| crystal | symmetry | case | functional | remark | result | experiment |
|---|---|---|---|---|---|---|
| potassium bismuth zirconium oxide (KBiZr2O6) | Amm2, orthorhombic | - | DFT-r2SCAN | - | orientationally averaged effective hole mass (harmonic average) 1.830 m_0 | - |
| L10 NiFe | - | - | DFT (LDA) | - | net magnetization 1.5 μ_B/atom | Fe0.5Ni0.5 (alloy, Fm-3m): saturation moment per atom = 1.65 μB (magnetisation) |
| TiWAgCu intermetallic | P4mm, tetragonal | - | RPBE | - | mean atomic volume 16 Å³ per atom | - |
| indium aluminum antimonide (InAlSb2) | Pmn21, orthorhombic | - | DFT-HSE06 | - | computed lowest direct bandgap 1.014 eV | - |
| defect chalcopyrite cadmium selenogallate | I-4, tetragonal | +4.5% biaxial strain parallel to (001) | mBJ | - | computed bandgap 2.3 eV | unstrained CdGa2Se4 (defect chalcopyrite, I-4): band gap = 2.43 eV (298 K) |
| Si5C3Ge2 | Imm2, orthorhombic | +3% biaxial strain parallel to (001) | DFT-r2SCAN | - | maximum distance from Ge to its first-shell neighbors 2.346 Å; lattice strain Δd/d_0 of the (001) planes -2.269 % | - |
| In3As2Sb | P3m1, trigonal | ε_[11-20] = +1.5%, uniaxial | DFT-PBEsol | - | a 4.406 Å; cell length c 10.78 Å; mass per unit volume 5.585 g/cm^3; mean distance to the closest neighbouring atom 2.666 Å; min. Sb–1NN distance 2.768 Å; maximum distance from Sb to its first-shell neighbors 2.821 Å | - |
| indium gallium nitride (InGaN2) | P3m1, trigonal | -0.75% biaxial strain parallel to (0001) | DFT (LDA) | - | lattice strain Δd/d_0 of the (0001) planes 0.457 % | - |
| zinc-blende cadmium(II) oxide | - | - | optB88-vdW | - | bulk elastic modulus 101 GPa | CdO (Fm-3m): bulk modulus = 150 GPa (powder, high-pressure X-ray diffraction) |
| Hg3Bi2 intermetallic | P-3m1, trigonal | - | DFT-PBEsol | - | near-Fermi-level density of states (DOS, window half-width ≈ 0.2 eV) 0.341 states/eV per atom | - |
| Fe5Co4Pd | P4/m | - | DFT (LDA) | - | near-Fermi-level density of states (DOS, window half-width ≈ 0.2 eV) 1.036 states/eV per atom; near-E_F spin polarization -69.20 %; maximum local spin moment 2.604 Bohr magnetons | - |
| calcium cadmium cobalt oxide (CaCdCo4O8) | F-43m, cubic | - | DFT-PBE | - | electron band mass 0.92 m_0 | - |
| PdHgPb4 | I422 | -2% uniaxial strain along [001] | PET-OMat-S (machine-learned potential) | - | strain energy per atom 2.974 meV/atom; tension-positive uniaxial stress -1.741 GPa | - |
| strontium hafnium titanium oxide (Sr2HfTiO6) | Pmm2, orthorhombic | shear strain of +3% between the [010] and [100] directions | DFT-PBEsol | doubtful | orientationally averaged effective hole mass (harmonic average) 1.289 m_0 | - |
| hafnium titanate | I-4m2, tetragonal | - | DFT-HSE06 | - | computed lowest direct bandgap 3.908 eV | - |
| LiNbS2 | P-6m2 | -1% biaxial strain in the (0001) plane | DFT-PBE | - | mean atomic volume 16 Å³ per atom | unstrained LiNbS2 (P63/mmc): volume = 15.49 Å³/atom (diffraction) |
| rhenium tungsten tantalum telluride (Re2WTaTe8) | Pm, monoclinic | - | PBE+D3(BJ) | - | average distance from the Ta site to its 8 nearest neighbors 2.807 Å | - |
| cadmium lead sulfide (Cd5PbS6) | Cm, monoclinic | - | GLLB-SC | doubtful | orientationally averaged effective hole mass (harmonic average) 1.685 m_0 | - |
| Al2B2N3Sb | Amm2, orthorhombic | 16 GPa | revPBE | - | near-Fermi-level density of states (DOS, window half-width ≈ 0.2 eV) 0.161 states/eV per atom | - |
| zinc indium sulfide (Zn2In2S5) | - | two-dimensional (2D) nanosheet, +3% in-plane biaxial strain | PET-OMat-S (machine-learned potential) | - | strain energy per atom 12.64 meV/atom; mean in-plane stress (σ_xx + σ_yy)/2 (negative in compression) 4.378 N/m | - |
| anti-ReO3 cuprous nitride | - | - | DFT-PBEsol | without LO-TO splitting | top zone-centre optical mode 678 cm^-1 | Cu3N (cubic anti-ReO3, Pm-3m): highest zone-centre phonon = 629.1 cm⁻¹ (film, FTIR reflectivity and transmissivity) |
| Mg2CdCo3O6 | R3 | - | DFT-PBE | not the ground state | near-Fermi-level density of states (DOS, window half-width ≈ 0.4 eV) 0.424 states/eV per atom; near-E_F spin polarization -92.79 %; maximum local spin moment 2.554 Bohr magnetons | - |
| tungsten molybdenum nitride (W5Mo2N7) | P-6m2, hexagonal | ε_[0001] = -2%, uniaxial | MS2 | - | near-Fermi-level density of states (DOS, window half-width ≈ 0.4 eV) 0.520 states/eV per atom | - |
| NaAsSe2 | R-3m, rhombohedral | - | DFT-r2SCAN | - | bulk elastic modulus 45 GPa | - |